| crystal | symmetry | case | theory | remark | computed band gap [eV] | experiment |
|---|---|---|---|---|---|---|
| Ga3PAs2 | Imm2 | - | HSE06@PBE | - | 1.68 | - |
| InGa2Al3P5N | Cm | - | SCAN | - | 0.28 | - |
| NiRu3(110) surface | Cmc2_1, no. 36 | film 13.5 angstroms in thickness | DFT-r2SCAN | - | 0.00 | - |
| xenotime-type ScAsO4 | - | - | DFT (LDA) | - | 3.41 | - |
| Rb2TeBr3Cl3 | Fmm2, no. 42 | - | HSE03 | - | 2.39 | - |
| ordered GeS1.75Se0.25 | P3m1, no. 156 | - | DFT-HSE06 | doubtful: the step to a band edge, which was taken from another method's bands, may not hold here | 0.29 | - |
| Hf5ZrGa2N2 | Cm | - | DFT-PBEsol | - | 0.00 | - |
| zinc-blende ZnSe | F-43m | (110) surface, 15.9 Å film | PBE+D3 | - | 1.75 | bulk ZnSe (F-43m): band gap = 2.69 eV |
| CrSBr | Pmmn | - | DFT-HSE06 | - | 1.73 | optical gap = 1.34 eV (295 K, exciton resonance from polarised reflectance) |
| Zr2HfN3(001) surface | I4/mmm, no. 139 | film 6.9 angstroms in thickness | rev-vdW-DF2 | - | 0.00 | - |
| SnZrS4 | P2/m, no. 10 | two-dimensional (2D) nanosheet, 2-layer-thick film | DFT-HSE06 | - | 1.03 | - |
| Al2AsP | P-4m2 | - | GW (G0W0@PBE) | - | 1.84 | - |